Simulation summary

HSE06 with spin-orbit coupling run on ordered Na2PdTe0.25S1.75 (Pm, no. 6) finished: overall share of the valence edge's spins on one axis in HSE06 = 98 %, valley splitting of the valence edge in HSE06 = 0.000 meV, share of Rashba's pattern in the valence edge's spins in HSE06 = 50 %
HSEsol run on germanium monosulfide (GeS) (P6_3mc, no. 186) finished: static permittivity = 7.7 [expt.: GeS (Pnma): static permittivity = 25.1 (along c)]
r²SCAN run on iron osmium telluride (Fe2OsTe6) (P-31m, no. 162) finished: bulk modulus = 106 GPa
HSE run on HgGa2GeAs4 (I-42m, no. 121) finished: net moment = 0.00 μB per atom
r²SCAN run on Hf2TlC MAX phase finished: resistivity at 300 K of a square wire 8 nm wide in r2SCAN = 19.4 μΩ cm
r²SCAN run on SrPt2O4 (P42/mmc) finished: density = 8.60 g/cm³, energy above competing phases = 135 meV/atom, cohesive energy = 4.81 eV/atom, states at Fermi level = 0.54 per eV per atom
strained cells' levels (r2SCAN, without spin-orbit coupling) run on Cs2KSb (P63/mmc), temperature: 600, bands: hse06, carriers: holes, doping: 19 finished: holes' deformation potential = 1.1 eV
r²SCAN run on Ti8C5 (R-3m) finished: net moment = 0.00 μB per atom